First-principles data

AsCdPt5 [No. 123], Pb_As, 1 in 4 by GGA-PBE → cell length a 4.024 Å, c-axis lattice parameter 7.465 Å, average bond length at the dopant site (8 nearest neighbors) 2.705 Å, change in cell volume per atom 2.791 %
Ge2MoSi4W2 [No. 8], Ga_Ge (next to 1 Mo, 5 Si and 4 W), 1 in 6 by GGA-PBE → cell length a 12.66 Å, lattice constant b 3.260 Å, c-axis lattice parameter 8.031 Å, average bond length at the dopant site (10 nearest neighbors) 2.688 Å, change in cell volume per atom 0.029 %
GeSi4C [Cm], N substituting for C, 1 in 6 by GGA-PBE → cell length a 12.08 Å, lattice constant b 3.648 Å, c-axis lattice parameter 5.119 Å, average bond length at the dopant site (4 nearest neighbors) 2.049 Å, change in cell volume per atom 0.176 %
alpha-MgO4S, Cu_Mg, 25% Cu by GGA-PBE → cell length a 5.252 Å, lattice constant b 7.973 Å, c-axis lattice parameter 6.646 Å, average bond length at the dopant site (6 nearest neighbors) 2.163 Å, change in cell volume per atom 0.966 %
ordered Mg0.375Zn0.625O [No. 38] by DFT-LDA → cell length a 3.195 Å, lattice constant b 12.74 Å, c-axis lattice parameter 8.962 Å
rutile GeO2 [No. 136] by GGA-PBE → cell length a 4.486 Å, c-axis lattice parameter 2.908 Å, crystallographic density Dx 5.937 g cm⁻³, avg. NN distance rNN 1.901 Å, minimum atomic pair distance r_min 1.901 Å [measured: a = 4.4, c = 2.87 Å (C4 (rutile) type), density 6.239 g/cm³ (α, tetragonal, 293 K)]
trirutile-type F6Li2Ti by r²SCAN → cell length a 4.623 Å, c-axis lattice parameter 8.877 Å [measured: a = 4.63, c = 8.935 Å (diffraction)]
Rb2Mg2SbBi [P4mm], Na substituting for Mg, 1 in 8 by GGA-PBE → cell length a 4.998 Å, c-axis lattice parameter 8.735 Å, average bond length at the dopant site (4 nearest neighbors) 3.113 Å, change in cell volume per atom 1.299 %
willemite-II N4Si3 [No. 220], Ge_Si, 1 in 12 by GGA-PBEsol → cell length a 6.486 Å, average bond length at the dopant site (4 nearest neighbors) 1.842 Å, change in cell volume per atom 1.356 %
IrPt [Pmmn] by GGA-PBEsol → cell length a 2.747 Å, lattice constant b 3.857 Å, c-axis lattice parameter 5.489 Å
Cd2AsBr [P3m1] by GGA-PBEsol → cell length a 4.163 Å, c-axis lattice parameter 7.058 Å
ZnTe, (10-10) film, about 11 Å thick by GGA-PBEsol → cell length a 4.269 Å, lattice constant b 7.029 Å, avg. NN distance rNN 2.580 Å, thickness between the outermost atoms 9.148 Å
ordered Sn0.25Si0.25Ge0.5 [No. 115] by r²SCAN → cell length a 4.110 Å, c-axis lattice parameter 5.864 Å
ordered Mg0.75Zn0.25S [No. 187] by GGA-PBEsol → cell length a 4.220 Å, c-axis lattice parameter 10.57 Å
Fe3N [No. 182], C_N, 1 in 6 by GGA-PBEsol → cell length a 4.577 Å, c-axis lattice parameter 4.263 Å, average bond length at the dopant site (6 nearest neighbors) 1.891 Å, change in cell volume per atom 0.004 %
Al3GePd4 [No. 146], Sn_Ge, 1 in 4 by GGA-PBEsol → cell length a 6.921 Å, c-axis lattice parameter 8.468 Å, average bond length at the dopant site (7 nearest neighbors) 2.687 Å, change in cell volume per atom 1.386 %
TiV3Al2C2 [P3m1] by GGA-PBEsol → cell length a 2.909 Å, c-axis lattice parameter 13.22 Å, crystallographic density Dx 4.777 g cm⁻³, avg. NN distance rNN 2.193 Å, minimum atomic pair distance r_min 2.003 Å
cubic perovskite SrCrO3 [Pm-3m] by GGA-PBE → cell length a 3.834 Å [measured: a = 3.818 Å (cubic perovskite)]
Li2AuGa [F-43m] by r²SCAN → cell length a 6.162 Å [measured: a = 6.188 Å]
NaSbSe2 [No. 12] by GGA-PBEsol → cell length a 7.075 Å, lattice constant b 4.090 Å, c-axis lattice parameter 7.385 Å, crystallographic density Dx 4.966 g cm⁻³, avg. NN distance rNN 2.904 Å, average distance d_avg from Se to the 6 nearest atoms 2.939 Å [measured: NaSbSe2 (β, NaCl type, high-temperature modification, Fm-3m): density 4.68 g/cm³ (directly measured, not X-ray density)]
F2HfTe [No. 123] by GGA-PBEsol → cell length a 4.103 Å, c-axis lattice parameter 5.473 Å, crystallographic density Dx 6.203 g cm⁻³, avg. NN distance rNN 2.223 Å
CuO2Sn [No. 99] by PBE+D3(BJ) → cell length a 3.830 Å, c-axis lattice parameter 4.241 Å, crystallographic density Dx 5.718 g cm⁻³, avg. NN distance rNN 2.025 Å, average interlayer spacing 4.241 Å
GeMg2O6Sn [No. 146] by GGA-PBE → cell length a 5.182 Å, c-axis lattice parameter 14.04 Å
S8TaW3 [No. 25] by r2SCAN+D3(BJ) → cell length a 3.210 Å, lattice constant b 12.25 Å, c-axis lattice parameter 5.565 Å
FeSi-type RuSi, Ga_Si, 1 in 16 by GGA-PBEsol → cell length a 4.696 Å, average bond length at the dopant site (13 nearest neighbors) 2.719 Å, change in cell volume per atom 0.497 %
CdS [P-3m1], Zn substituting for Cd, 1 in 18 by GGA-PBE → cell length a 3.861 Å, c-axis lattice parameter 6.435 Å, average bond length at the dopant site (6 nearest neighbors) 2.661 Å, change in cell volume per atom -1.051 %
HfZrN2 [P-1], W substituting for Zr, 1 in 8 by r²SCAN → cell length a 3.201 Å, lattice constant b 5.536 Å, c-axis lattice parameter 5.621 Å, average bond length at the dopant site (6 nearest neighbors) 2.288 Å, change in cell volume per atom -0.918 %
B20 MnSi by GGA-PBE → cell length a 4.518 Å, crystallographic density Dx 5.979 g cm⁻³, avg. NN distance rNN 2.280 Å, minimum atomic pair distance r_min 2.280 Å [measured: a = 4.56 Å (cubic), density 5.9 g/cm³ (given as specific gravity)]
ordered Ga1.5Al0.5O3 [No. 146], Ge_Al, 1 in 4 by GGA-PBE → cell length a 5.040 Å, c-axis lattice parameter 13.60 Å, average bond length at the dopant site (6 nearest neighbors) 1.984 Å, change in cell volume per atom 2.264 %
MoNbTe4 [No. 187], Sb_Te (next to 3 Mo), under +2.4% of biaxial strain in the (0001) plane, 25% Sb by rev-vdW-DF2 → cell length a 3.690 Å, c-axis lattice parameter 13.55 Å, average bond length at the dopant site (3 nearest neighbors) 2.761 Å, change in cell volume per atom -1.003 %
AlBMo MAB phase, W_Mo, 5.56% W by r²SCAN → cell length a 3.201 Å, lattice constant b 13.97 Å, c-axis lattice parameter 3.100 Å, average bond length at the dopant site (6 nearest neighbors) 2.351 Å, change in cell volume per atom -0.010 %
GaSSeTl [No. 187], As_S, 1 in 8 by rVV10 → cell length a 3.961 Å, c-axis lattice parameter 16.02 Å, average bond length at the dopant site (3 nearest neighbors) 2.512 Å, change in cell volume per atom 0.191 %